First-principles data

PbTi2O5 (Pmmn), 6 GPa by DFT-LDA → calculated energy band gap 1.73 eV
PdTe (palladium monotelluride) (R3m) by WC → calculated energy band gap 0.00 eV [experimental value: PdTe (P63/mmc): band gap 0 eV (a metal, no gap)]
MgZnI3Br (P1) by SCAN0 → calculated energy band gap 5.17 eV
CaIn2S3O (Cm), lattice fixed to that of CaBi2S3O by DD-RSH-CAM → calculated energy band gap 2.77 eV
PbSi5C2 (Amm2) by GGA-PBEsol → calculated energy band gap 0.00 eV
MoPtZn (P4mm) by DFT-LDA → calculated energy band gap 0.00 eV
VNO2F6 (Cmmm), at 1 GPa by vdW-DF2 → calculated energy band gap 2.78 eV
brownmillerite-type Sr2In2O5, [100] axis strained uniaxially by -1.6% by DFT-LDA → calculated energy band gap 0.98 eV
Ca2AuO2Cl (R-3m), lattice fixed to that of Ca2AuO2Br by HSE → calculated energy band gap 4.20 eV
Hg4S2SeTe (Cm), lattice fixed to that of Pb4S2SeTe by r²SCAN → calculated energy band gap 0.00 eV
LuSi (lutetium monosilicide) (Cmcm) by HSE → calculated energy band gap 0.00 eV [experimental value: band gap 0 eV (metallic, no gap)]
Zr3TaSi4 (Pm) by DFT-LDA → calculated energy band gap 0.00 eV
beta-beryllium nitride by DD-RSH-CAM → calculated energy band gap 5.62 eV [experimental value: Be3N2 (Ia-3): band gap 3.8 eV (film, ellipsometry)]
IrB (iridium monoboride) (P63/mmc) by MS-PBEl → calculated energy band gap 0.00 eV
Sr4GeS5 (I4), 1 GPa by HSE → calculated energy band gap 3.11 eV
Sn2TiS6 (C2/m) by HISS+SOC → calculated energy band gap 1.22 eV
B2NP (P-4m2) by PBE0 → calculated energy band gap 2.12 eV
W2SeS2Te (Cm) by r²SCAN → calculated energy band gap 0.58 eV
Ru3InSi2 (P4/mmm) by HSE → calculated energy band gap 0.00 eV
Cs2PdH2 (I4/mmm) by sX-LDA → calculated energy band gap 1.80 eV
Sn3S4Se2 (C2/m) by HSE12 → calculated energy band gap 1.85 eV
ScSi2 (scandium disilicide) (Cmcm), lattice fixed to that of ScGe2 by optB86b-vdW → calculated energy band gap 0.00 eV
Ru5Si (P2/m) by HSEsol → calculated energy band gap 0.00 eV
ZnGeAs2 (zinc germanium arsenide) (Pna21) by PBEsol+D3 → calculated energy band gap 0.21 eV [experimental value: ZnGeAs2 (chalcopyrite, I-42d): band gap 1.15 eV (at Γ)]